Computed values

1. Sr2Mg3O5 in Immm, +0.8% uniaxial strain along [001]: SevenNet-l3i5+D3(BJ) (machine-learned potential) volume 13 Å3/atom
2. chalcopyrite zinc silicon arsenide: PET-OMat-S (machine-learned potential) volume 22 Å3/atom
3. aluminum oxide in R-3: r2SCAN volume 9 Å3/atom; vs measured: Al2O3 (R-3c): volume = 8.47 Å³/atom (diffraction)
4. MgZnCd2Se4 (magnesium zinc cadmium selenide) in Cm: MACE-MPA-0 (machine-learned potential) volume 28 Å3/atom
5. YSn intermetallic in Cmcm: mBEEF volume 27 Å3/atom
6. Ba6SSe3Te2 in C2/m: PBEsol volume 37 Å3/atom
7. Ag2CrInO4 (silver chromium indium oxide) in C2/m: HISS (remark: not the ground state) volume 13 Å3/atom
8. ZrSn2SSe5 in P3m1: r2SCAN+rVV10 volume 26 Å3/atom
9. Cr2O (chromium oxide) in P-3m1: HSE06 (remark: not the ground state; doubtful) volume 9 Å3/atom
10. ZrTa3Nb4 intermetallic in P4/mmm: r2SCAN-L volume 19 Å3/atom
11. Sc3Cu2Sn3 in P-62m: AM05 volume 19 Å3/atom
12. Ti2Ru3AgAl2 in P4/mmm: PET-OMAD-S (machine-learned potential) volume 14 Å3/atom